First-principles data

DFT (PBEsol) gives orthorhombic Ta$_{5}$NbN$_{6}$ (Imm2) (remark: without LO-TO splitting) a highest zone-center phonon frequency of 710 cm⁻¹. hybrid DFT (HSE06) predicts that monoclinic Cd$_{3}$In$_{3}$P$_{3}$SeS$_{2}$ (Cm) has a calculated band gap of 1.5 eV. HSE12s gives tetragonal CuCd$_{2}$GaTe$_{4}$ (I$\bar{4}$) a lowest optical phonon at the zone centre (negative if imaginary) of 45.01 cm⁻¹. DFT (r2SCAN) gives zircon-type bismuth vanadium tetraoxide (-0.8% [100] uniaxial strain) a lowest optical phonon at the zone centre (negative if imaginary) of 65.41 cm⁻¹. hybrid DFT (HSE06) gives orthorhombic SnSTe (I2$_{1}$2$_{1}$2$_{1}$) (-3% [100] uniaxial strain) a calculated smallest direct gap of 1.782 eV, an energy relative to the unstrained cell of 1.719 meV/atom and a uniaxial stress, positive in tension of -0.510 GPa. DD-r2SCANH gives beta-platinic oxide a calculated smallest direct gap of 1.336 eV. mBEEF gives Sn2AsPS6 (R3) a hole mass (harmonic mean over directions) of 0.878 m_e. DFT (r2SCAN) gives monoclinic InAl$_{2}$As$_{2}$Sb (Cm) a calculated band gap of 0.6 eV. DFT (PBEsol) gives monoclinic CaTl$_{2}$Br$_{4}$ (C2/m) a bulk modulus of 13 GPa. MACE-MPA-0 (machine-learned potential) gives Cs2TeBr3Cl3 (Cm) a lowest optical phonon at the zone centre (negative if imaginary) of 12.61 cm⁻¹. DFT (r2SCAN) gives tetragonal AgCu$_{2}$I$_{4}$ (I$\bar{4}$) a lattice constant a of 6.184 Å, a lattice constant c of 11.90 Å, a density of 5.417 g/cm³ and a mean distance to the nearest neighbour of 2.615 Å. DFT (PBEsol) gives tetragonal Ir$_{5}$Al$_{4}$Ge (P4/mmm) (under uniaxial strain of +2% in the [110] direction, other dimensions fixed) (remark: doubtful: the k-mesh, or the interpolation on it, may be too coarse) an energy relative to the unstrained cell of 5.568 meV/atom. rVV10 predicts that hexagonal LuHAt$_{2}$ (P6$_{3}$/mmc) has a bulk modulus of 30 GPa. GLLB-SC predicts that tetragonal Ga$_{2}$BAs$_{3}$ (I$\bar{4}$m2) ((001) biaxial strain, ε = +1.5%) has a calculated smallest direct gap of 0.869 eV. DFT-LDA predicts that Al2BiSbTe4 (P2/m) (remark: without LO-TO splitting) has a highest zone-center phonon frequency of 242 cm⁻¹. DFT (PBEsol) gives hexagonal argentous fluoride (P6$_{3}$/mmc) a density of states within about 0.2 eV of the Fermi level of 0.338 states/eV per atom and a mean Fermi velocity of 1.370 10⁵ m/s. DFT (r2SCAN) predicts that tetragonal NbCoGa$_{2}$ (P4/mmm) has a net magnetic moment of 0.2 μB per atom. DFT-LDA predicts that tetragonal ordered In$_{0.25}$Ga$_{0.75}$Y (P4/mmm) has a calculated band gap of 0.0 eV. MACE-MPA-0 (machine-learned potential) gives cubic Mn$_{3}$ZnC (Pm$\bar{3}$m) ((110) biaxial strain, ε = -1.2%) a volume of 11 Å³ per atom. r2SCAN+rVV10 gives trigonal PtSn$_{2}$S$_{3}$Se$_{3}$ (P3m1) a formation energy of -0.5 eV per atom. DFT (PBEsol) gives monoclinic HfO2 (P21/c) a volume of 11 Å³ per atom. When it is measured, the volume is 11.53 Å³/atom (diffraction). PET-OMat-S+D3(BJ) (machine-learned potential) predicts that tetragonal Rb$_{2}$TiCl$_{4}$Br$_{2}$ (I4/mmm) has a lowest optical phonon at the zone centre (negative if imaginary) of 25.82 cm⁻¹. r2SCAN+SOC gives monoclinic RbKPb$_{2}$S$_{3}$ (Cm) a mean electron effective mass of 0.52 electron masses. hybrid DFT (HSE06) gives trigonal InGa$_{3}$N$_{3}$As (P3m1) (cell parameters taken from InAl$_{3}$N$_{3}$As) a density of states within about 0.2 eV of the Fermi level of 0.058 states/eV per atom. hybrid DFT (HSE06) predicts that tetragonal ScGaAlN$_{3}$ (I4mm) (-0.8% [001] uniaxial strain) has a calculated smallest direct gap of 1.983 eV. DFT (PBEsol) predicts that CaTi2Cu3 (P4/mmm) has a net magnetic moment of 0.2 μB per atom. PET-OMat-S (machine-learned potential) predicts that monoclinic TaPt$_{5}$ (P2/m) has a highest zone-centre vibration of the computed cell of 182.0 cm⁻¹. DFT-LDA gives A15 Mo$_{3}$Ge a formation energy of -0.2 eV per atom. When it is measured, the formation enthalpy is -21 kJ/mol. DFT (r2SCAN) gives MnHfBr6 (R-3) (remark: without LO-TO splitting) a highest zone-center phonon frequency of 210 cm⁻¹. DFT (PBEsol) predicts that tetragonal Zr$_{3}$GeO$_{8}$ (I$\bar{4}$2m) (+1.5% shear deformation between [001] and [110]) has a lowest optical phonon at the zone centre (negative if imaginary) of 135.2 cm⁻¹, a mean electronic relative permittivity of 5.250 and a long-wavelength refractive index (mean over directions) of 2.291. DFT (PBEsol) predicts that tetragonal Li$_{2}$ScBO$_{4}$ (I$\bar{4}$) has a mean electron effective mass of 1.16 electron masses. hybrid DFT (HSE06) predicts that orthorhombic Ba$_{2}$CuPtGe$_{6}$ (Amm2) has a volume of 21 Å³ per atom.